Computed values

Crystal & Symmetry & System & Method & Mean atomic volume [Å3/atom] & observed \\
\hline
monoclinic CF2OS & P21/c & under biaxial strain of -2.25% in the (010) plane & HSE06+D3 & 15.8 & - \\
orthorhombic Hf2ZrVN4 & Pmmm & - & DFT (r2SCAN) & 11.3 & - \\
trigonal Y2S2Te & P-3m1 & - & hybrid DFT (HSE06) & 26.4 & - \\
rhombohedral MgLa2SnO6 & R-3 & - & hybrid DFT (HSE06) & 12.8 & - \\
rhombohedral PbHfS3 & R3c & under biaxial strain of -1.6% in the (0001) plane & PET-OMat-S (machine-learned potential) & 24.0 & unstrained PbHfS3 (Pnma): volume = 23.40 Å³/atom (diffraction) \\
trigonal InGa3Al4N8 & P3m1 & +1.5% [0001] uniaxial strain & hybrid DFT (HSE06) & 11.5 & - \\
C2H2N2S & Pnma & - & r²SCAN+rVV10 & 13.8 & - \\
Ca4BiSe2Cl & I4/mmm & - & SCAN+rVV10 & 27.7 & - \\
trigonal Nb10Pb7 & P-31m & under biaxial strain of -0.8% in the (0001) plane & DFT (r2SCAN) & 21.1 & - \\
orthorhombic Au2Ag6Bi & Immm & at 1.5 GPa & hybrid DFT (HSE06) & 18.7 & - \\
tetragonal RuIrNi3Al5 & P4mm & under biaxial strain of +3% in the (001) plane & DFT (r2SCAN) & 12.8 & - \\
LiZrNiIn & P4/nmm & - & DFT (PBEsol) & 16.5 & - \\